Simulation summary

Formula, Symmetry, Case, Functional, Remark, Result, experiment
In4AlSb3As2, "Imm2, #44", -, SevenNet-0 (machine-learned potential), -, isotropic shear modulus μ (Hill approximation) 13.91 GPa; isotropic Young's modulus in the Voigt–Reuss–Hill (VRH) scheme 37.55 GPa; Hill-averaged Poisson ratio 0.349; H_V (empirical estimate) 2.101 GPa; longitudinal sound speed in the polycrystalline material 3.426 km s⁻¹; transverse wave speed c_T in a polycrystalline solid 1.648 km s⁻¹, -
RuIn2, "Fddd, #70", -, MS1, -, atomic volume 18.1 Å³ per atom, -
AuCu5In2, "I4/mmm, #139", -, optPBE-vdW, -, ΔH_f 0.03 eV per atom, -
ScGaSe2O6F2, "Pm, #6", on the lattice of LuScSe2O6F2, HSE06+BSE, -, binding energy of the lowest Q = 0 exciton 0.937 eV; energy of the lowest optically active exciton 3.545 eV; refractive index n at 589 nm with electron-hole interaction 1.980, -
HfZrSe2Te2, "C2/m, #12", -2.4% biaxial strain in the (100) plane, r²SCAN+D3(BJ), -, unit-cell parameter a 14.68 Å; length of lattice vector b 3.779 Å; cell length c 6.534 Å; density ρ 6.870 g/cm^3; mean NN distance 2.725 Å; min. Hf–1NN distance 2.651 Å, -
Ti3Co2Cu, "P4/mmm, #123", +1.5% biaxial strain in the (001) plane, PET-OMat-S (machine-learned potential), -, min. optical phonon freq. at Γ (imag. as negative) 81.43 1/cm, -
Na3Sr3AsSb2, "P-62m, #189", on the lattice of Na3Ba3AsSb2, PET-OMat-S (machine-learned potential), without LO-TO splitting, ω_max(Γ) 167 1/cm, -
calcium titanate-type magnesium aluminate, -, +1.5% uniaxial strain along [100], OFR2, -, computed bandgap 5.28 eV, -
Zr4PdAu, "P4/mmm, #123", -, LDA, -, min. optical phonon freq. at Γ (imag. as negative) 67.50 1/cm, -
3R-niobium disulfide, "R3m, #160", "+1% biaxial strain in the (0001) plane, other dimensions held", rVV10, without LO-TO splitting, ω_max(Γ) 366 1/cm, "unstrained NbS2 (3-layer polytype, R3m): highest zone-centre phonon 450 cm⁻¹ (Raman spectroscopy)"
Ca2Co2BSi, Immm, -, GGA-PBEsol, -, min. optical phonon freq. at Γ (imag. as negative) 89.95 1/cm, -
NaYIn2Br6, "R3, #146", +5.4% shear strain between [0001] and [11-20], HSE06, -, computed bandgap 4.30 eV, -
Ir2InGa, P4/mmm, -, WC, -, computed bandgap 0.00 eV, -
ScAl3N4, "Amm2, #38", -, SOGGA, -, atomic volume 11.4 Å³ per atom, -
In2NSb, P3m1, -, PBEsol+SOC, -, computed bandgap 0.00 eV, -
V2MoO8, "Cmm2, #35", -2% uniaxial strain along [001], GGA-PBEsol, -, atomic volume 12.7 Å³ per atom, unstrained V2MoO8 (Cmm2): volume 13.18 Å³/atom (diffraction)
VAu2, "Immm, #71", -, GGA-PBEsol, not the ground state, density ρ 15.48 g/cm^3; mean NN distance 2.747 Å; unit-cell parameter a 3.217 Å; length of lattice vector b 3.524 Å; cell length c 8.420 Å; mean bond length between the Au site and its 12 nearest neighbours 2.852 Å, -
Ti4TaCu3, "P4/mmm, #123", -, WC, -, computed bandgap 0.00 eV, -
Cr2AlB2, Cmmm, -, GGA-PBEsol, -, unit-cell parameter a 2.902 Å; length of lattice vector b 10.97 Å; cell length c 2.902 Å; density ρ 5.484 g/cm^3; mean NN distance 2.009 Å; average distance between Cr and its 6 nearest neighbours 2.152 Å, "a = 2.939, b = 11.06, c = 2.971 Å (powder X-ray diffraction, on the paper's own axes)"
Sc2PBi, "P6_3/mmc, #194", +0.5% biaxial strain in the (11-20) plane, GGA-PBEsol, -, electronic density of states near the Fermi level (within about 0.2 eV) 0.662 states/eV per atom; total energy per atom referenced to zero strain 0.113 meV per atom; average of the two in-plane principal stresses (tension taken as positive) 0.216 GPa, -
palladium diarsenide (PdAs2), "Pnnm, #58", -, GGA-PBEsol, without LO-TO splitting, ω_max(Γ) 255 1/cm, -
Ba2MgO3, "P-3m1, #164", -, GGA-PBEsol, -, effective mass of electrons 0.56 m_e, -
Zr2VMo2, "R-3m, #166", -, SCAN+rVV10, -, atomic volume 17.3 Å³ per atom, -
RbTlSb2S4, C2, -, r²SCAN, -, directionally averaged hole effective mass (harmonic mean) 0.702 m_e, -